Computed values

| formula | symmetry | system | theory | remark | result | measured |
|---|---|---|---|---|---|---|
| RuO2 | P42/mnm | - | DFT (PBEsol) | - | volume per atom 10.3 Å^3/atom | volume 10.46 Å³/atom (diffraction) |
| B2 AlPt | - | - | DFT (PBEsol) | - | ΔH_f -0.94 eV per atom | AlPt (P213): formation enthalpy -199.9 kJ/mol (quoted from the de Boer and Pretorius compilations) |
| AgAl3 | - | (010)-oriented slab, about 12 Å thick ({110} on the underlying cubic axes), with Co for the outermost Ag | r2SCAN+rVV10 | - | work function Φ 4.35 eV | - |
| K2PtC2(11-20) surface | P-3m1 | 5.1 Å film | TPSS | - | VBM depth below vacuum 1.15 eV | - |
| Ga2PAs | P3m1 | Cd substituting for Ga (site 1 of 6), 1 in 18 | DFT (PBEsol) | - | cell length a 3.910 Å; c 19.53 Å; average bond length at the dopant site (4 nearest neighbors) 2.556 Å; change in cell volume per atom 0.940 % | - |
| FeS | Pnma | - | MACE-MPA-0 (machine-learned potential) | - | ΔH_f -0.29 eV per atom | FeS (pyrrhotite-α): formation enthalpy -100 kJ/mol (298 K) |
| HfZrN | Cmmm | - | DFT (PBEsol) | - | average DOS within approximately ±0.2 eV of the Fermi level 0.461 states/eV per atom | - |
| GeSb2STe3 | R3m | - | DFT-LDA | without LO-TO splitting | top zone-centre optical mode 217 cm^-1 | - |
| Y2TaNbO8 | C2 | neutral V_{Y} center (site 1 of 2), 24-atom cell | DFT (PBE) | doubtful: the cell isn't fully relaxed | calculated largest energy gap near the Fermi level 3.418 eV; calculated energy gap between occupied and unoccupied states 0.000 eV | - |
| SiP | - | As substituting for P (site 3 of 3) in a sheet, 1 in 18 | DFT-LDA | doubtful | VBM depth below vacuum 5.95 eV | - |
| chalcopyrite cadmium tin diarsenide(110) surface | - | 4.3 Å film | r2SCAN meta-GGA | - | E_vac − E_CBM 4.19 eV | CdSnAs2 (I-42d): electron affinity 4.9 eV |
| GaAl3 | C2/m | (010) surface, 14.6 Å film | DFT (PBE) | - | mean nearest-neighbour (NN) spacing 2.813 Å; z_max − z_min of the slab's atomic positions 13.06 Å; closest atom–atom distance 2.774 Å | - |